Benchmark for YAB (YAl3(BO3)4)

Lattice thermal conductivity at 300 K. Calculations give 10 W/(m K) with r²SCAN, 9 W/(m K) with Boltzmann equation in PBEsol and 8.79 W/(m K) with Boltzmann equation in PET-MAD, on a structure that the potential relaxed and DFT didn't, by the Boltzmann equation in a learned potential. Experiment gives 11.891 W/(m K) (thermal conductivity, single crystal, along a) and 11.591 W/(m K) (thermal conductivity, single crystal, along c).

Static dielectric constant. Calculations give 10 with r²SCANh and 10.19 with r²SCAN. In the lab it is 11.7 (in the basal plane, 295 K, parallel-plate capacitor) and 11.1 (along c, 295 K, parallel-plate capacitor).

C12. Calculations give 213 GPa with PBE0, 215 GPa with r²SCAN+D4, 177 GPa with RPBE, 217 GPa with SCAN, 204 GPa with rev-vdW-DF2, 222 GPa with LDA, 223 GPa with HSE06+D3, 206 GPa with vdW-DF3-opt2, 224 GPa with HSEsol, 210 GPa with MS2, 190 GPa with GGA-PBE, 212 GPa with r²SCAN, 205 GPa with GGA-PBEsol and 212 GPa with HSE. Experiment gives 211.4 GPa (295 K, ultrasonic pulse-echo).

Band gap. Calculations give 8.18 eV with PBE0, 5.42 eV with GGA-PBE, 7.62 eV with B3LYP, 8.91 eV with GW (G0W0 from r²SCAN), 5.32 eV with LDA, 5.41 eV with GGA-PBEsol, 5.46 eV with PBE+D3, 8.62 eV with r²SCAN0, 7.37 eV with HSE, 5.42 eV with vdW-DF3-opt2, 6.10 eV with r²SCAN, 5.33 eV with vdW-DF2, 5.46 eV with vdW-DF-cx and 7.39 eV with HSE06 with spin-orbit coupling. Experiment gives 7.29 eV (optical gap, vacuum-ultraviolet transmission cutoff) and 7.5 eV (optical gap, ultraviolet transmission cutoff).

C33. Calculations give 258 GPa with vdW-DF-cx, 260 GPa with vdW-DF3-opt2, 273 GPa with PBE0, 251 GPa with BEEF-vdW, 273 GPa with LDA, 238 GPa with RPBE, 273 GPa with HSE, 249 GPa with GGA-PBE, 279 GPa with SCAN, 241 GPa with revPBE, 258 GPa with GGA-PBEsol, 275 GPa with r²SCAN, 289 GPa with r²SCAN0 and 259 GPa with PBE+D3. In the lab it is 270.9 GPa (295 K, ultrasonic pulse-echo).

Thermal expansion at 300 K. Calculations give 4.3 10⁻⁶/K with r²SCAN. In the lab it is 3.88 10⁻⁶/K (single crystal, along a).